Computed values

Task: estimate the PET-OMat-S (machine-learned potential) result for a neutral V_Te center in TaWS3Te (P3m1) (24-atom supercell, elemental reference states) (remark: doubtful: it includes the strain energy of another functional's geometry).
Answer: formation energy 2.1 eV

Q: What does PBE give for L10 CoPt(110) surface (5.7 Å thick film)?
A: The magnetic moment is 1.2 μB/atom.

Q: What does PBEsol give for a Mg_Na center (site 2 of 2) in Na2Cd3S4 (P-43m) (1 out of 8)?
A: The substitution energy is 0.0 eV.

Q: What does PBE+D2 give for GeSb2Se4 (R3m) (remark: doubtful: the gap is so narrow that the bands may be inverted)?
A: The hole mass (harmonic mean over directions) is 0.148 m_e.

Task: estimate the PBEsol result for the (100) surface of Sr2TiSnO6 (I4/m) (11.2 Å film).
Answer: surface energy 1.1 J/m2

Q: What does HSE06@PBE give for MgAs2O6(100) surface (P42/mnm) (8.9 Å thick film)?
A: The theoretical band gap is 3.4 eV.

Task: estimate the PBE result for Cu2Sb-type Mn2As.
Answer: lattice constant a 3.613 Å, lattice constant c 6.320 Å, density 7.438 g/cm³, mean distance to the nearest neighbour 2.441 Å and shortest distance between two atoms 2.435 Å
In experiments on it, a = 3.769, c = 6.278 Å.

Q: What does HSE06@PBE give for ordered In0.5Al0.5N (Pna21)?
A: The theoretical band gap is 2.6 eV.
Measurements on In0.5Al0.5N (alloy, wurtzite, P63mc) find an optical gap of 2.56 eV (film, sputtered on sapphire, degenerate n-type 10^20-10^21 cm-3, Burstein-Moss shifted).

Task: estimate the PBEsol result for a neutral Hf_Co center (6-fold site) in Hf4Co7Ge6 (Im-3m) (34-atom supercell).
Answer: density of states within about 0.4 eV of the Fermi level 0.510 states/eV per atom

Q: What does PBE+U give for rutile VO2(100) surface (P42/mnm) (4.6 Å thick film) (remark: doubtful: it includes the strain energy of another functional's geometry)?
A: The surface energy is 0.7 J/m2.

Q: What does PET-MAD-S 1.6 (machine-learned potential) give for the (010) surface of SnSi2CGe2 (Cm) (3.7 Å film)?
A: The surface energy is 0.8 J/m2.

Task: estimate the revPBE+D3(BJ) result for B1 InN(001) surface (9.3 Å thick film) (remark: doubtful).
Answer: density of states within about 0.2 eV of the Fermi level 0.062 states/eV per atom

Q: What does PET-OMAD-S (machine-learned potential) give for the (10-11) surface of rhombohedral Bi (R-3m) (11.3 Å film)?
A: The surface energy is 0.3 J/m2.
When Bi (phase not stated) is measured, the mean surface energy is 0.5 J/m² (513 K).

Q: What does PBE give for a neutral V_P center in Ca3PI3 (Pm-3m) (28-atom supercell)?
A: The mean outward shift of the defect site's first shell of neighbours is 0.292 Å and the largest shift of a host atom is 0.292 Å.

Q: What does MACE-MPA-0 (machine-learned potential) give for ZrSiO4 (Pmc21)?
A: The volume is 18 Å³/atom.
Experimentally, ZrSiO4 (I41/amd) has a volume of 10.94 Å³/atom (diffraction).

Q: What does LDA give for ZnO(110) surface (F-43m) (9.7 Å thick film)?
A: The surface energy is 1.2 J/m2.

Q: What does PET-MAD-S 1.6 (machine-learned potential) give for In substituting for Si (next to 4 Si) in SnSi7 (P-43m) (1 in 28)?
A: The substitution energy is 0.6 eV.

Task: estimate the LDA result for L12 PtNi3(111) surface (Pm-3m) (8.4 Å thick film).
Answer: density of states within about 0.2 eV of the Fermi level 1.905 states/eV per atom, spin polarisation near the Fermi level -65.77 % and largest spin moment on one atom 0.687 μB

Q: What does SevenNet-0 (machine-learned potential) give for Sr3Fe2O5 (Immm)?
A: The shear modulus (Hill average) is 42.64 GPa and the Young's modulus (Hill average) is 109.9 GPa.

Task: estimate the PBE result for VWCN(11-20) surface (R3m) (9.1 Å thick film).
Answer: work function 4.4 eV

Q: What does HSE06@PBE give for a sheet of In4TeSe2S (Cm) (1 layer)?
A: The theoretical band gap is 2.0 eV.

Task: estimate the PBE result for a neutral Na vacancy in NaLiO (P63/mmc) (24-atom cell).
Answer: theoretical widest gap near the Fermi level 2.966 eV and theoretical gap between filled and empty levels 0.000 eV

Task: estimate the r2SCAN result for ScHf5(10-10) surface (P-62m) (19.1 Å thick film) (remark: doubtful: it includes the strain energy of another functional's geometry).
Answer: surface energy 2.1 J/m2

Q: What does PBE+D3 give for rocksalt AgCl(001) surface (16.9 Å thick film) (remark: doubtful: it includes the strain energy of another functional's geometry)?
A: The surface energy is 0.4 J/m2.